{"compound": "NaLaOSe (11-20)", "space_group": "R3m, No. 160", "system": "10.0 Å thin film", "method": "DFT-PBE", "theoretical smallest direct gap [eV]": 1.792}
{"compound": "InOBr (indium oxide bromide)", "space_group": "Pmmn, No. 59", "method": "DFT (LDA)", "theoretical smallest direct gap [eV]": 1.992}
{"compound": "anatase-type ZrO2", "space_group": "I41/amd", "system": "(110) surface, 5.7 Å film", "method": "DFT-PBE", "theoretical smallest direct gap [eV]": 3.981, "experimental value": "bulk ZrO2 (monoclinic, P21/c): smallest direct gap 5.3 eV (electron energy loss spectroscopy)"}
{"compound": "wurtzite gallium mononitride (10-10)", "system": "8.3 Å thin film", "method": "DFT-PBE", "theoretical smallest direct gap [eV]": 1.763, "experimental value": "bulk GaN (2H, P63mc): band gap 3.4 eV"}
{"compound": "monoclinic InGaO3", "method": "HSE06@PBE", "theoretical smallest direct gap [eV]": 3.410, "experimental value": "band gap 3.3 eV (β-Ga2O3 type, approximate)"}
{"compound": "W2MoS3Se3", "space_group": "Cm, No. 8", "method": "r2SCAN+rVV10", "theoretical smallest direct gap [eV]": 1.408}
{"compound": "rhombohedral bismuth(III) iodide", "system": "free-standing 2D crystal, 3-layer slab", "method": "HSE06@PBE", "theoretical smallest direct gap [eV]": 3.076, "experimental value": "bulk BiI3 (R-3): smallest direct gap 1.96 eV (single crystal, spectroscopic ellipsometry)"}
{"compound": "SnSi2Ge3", "space_group": "I-4m2, No. 119", "method": "HSEsol", "theoretical smallest direct gap [eV]": 0.719}